Calculated properties

[MACE-MPA-0 (machine-learned potential)] Fe₂CoNi in Pmmm: formation enthalpy = 0.00 eV per atom
[PBE] B₃Al₂Sb₅ in C2: formation enthalpy = 0.27 eV per atom
[PBE] RuAs₄ in P1̄ (remark: doubtful: it includes the strain energy of another functional's geometry): formation enthalpy = -0.16 eV per atom
[r2SCAN] Sr₂HfFeO₆ in Fm3̄m: formation enthalpy = -2.94 eV per atom
[PBE] PbHgSe₂ in R3̄m: formation enthalpy = -0.28 eV per atom
[PBE] Ag₂ZnGeH₈ in P3m1: formation enthalpy = 0.40 eV per atom
[r2SCAN] Si7C in P-43m (remark: doubtful: it includes the strain energy of another functional's geometry): formation enthalpy = 0.18 eV per atom
[MACE-MPA-0 (machine-learned potential)] Ga4TeSeS2 in Amm2: formation enthalpy = -0.40 eV per atom
[revPBE] BaPTe₃ in P2₁/c (remark: doubtful: it includes the strain energy of another functional's geometry): formation enthalpy = -0.68 eV per atom
[PET-OMAD-S (machine-learned potential)] SnGeBi₄Te₈, two-dimensional crystal: formation enthalpy = -0.20 eV per atom
[LAK] HfSe2 in Pca21 (remark: doubtful: it includes the strain energy of another functional's geometry): formation enthalpy = -1.22 eV per atom
[LDA] WReS₃Se in P3m1 (remark: doubtful: it includes the strain energy of another functional's geometry): formation enthalpy = -0.63 eV per atom
[PBEsol] HfTiO4 in I-4m2: formation enthalpy = -3.38 eV per atom [expt.: HfTiO4 (orthorhombic alpha-PbO2 type, disordered, Pbcn): formation enthalpy = -2034 kJ/mol, or -3.513 eV/atom (powder, 298 K, oxide-melt solution calorimetry with tabulated oxide enthalpies)]
[revPBE+D3(BJ)] Hg₄MgSeTe₄ in R3m: formation enthalpy = -0.23 eV per atom
[SevenNet-0 (machine-learned potential)] HfZrTaN₃ in P3m1: formation enthalpy = -1.48 eV per atom
[SevenNet-0+D3(BJ) (machine-learned potential)] H₁₂CuPbN₂O₆ in P1̄: formation enthalpy = -0.81 eV per atom
[PBE] CsFe2In9 in Cmmm: formation enthalpy = 0.01 eV per atom
[MACE-MPA-0 (machine-learned potential)] Ni₄PdCuSn₂ in R3̄m: formation enthalpy = -0.19 eV per atom
[PBE] Si₂O₃ in Cmcm (remark: doubtful: it includes the strain energy of another functional's geometry): formation enthalpy = -1.82 eV per atom
[vdW-DF-cx] ordered W₀.₂₅Mo₀.₇₅Te₂ in Imm2 (remark: doubtful: it includes the strain energy of another functional's geometry): formation enthalpy = -0.18 eV per atom
[PBE+D3(BJ)] CdMgCl4 in C2/m: formation enthalpy = -1.60 eV per atom
[PBE+U] tetragonal Sr₂NiOsO₆: formation enthalpy = -2.24 eV per atom
[PBE] Ti₃WGe₈ in Amm2 (remark: doubtful: it includes the strain energy of another functional's geometry): formation enthalpy = -0.09 eV per atom
[PBE] TiFe₆Si₆ in P6/mmm: formation enthalpy = -0.45 eV per atom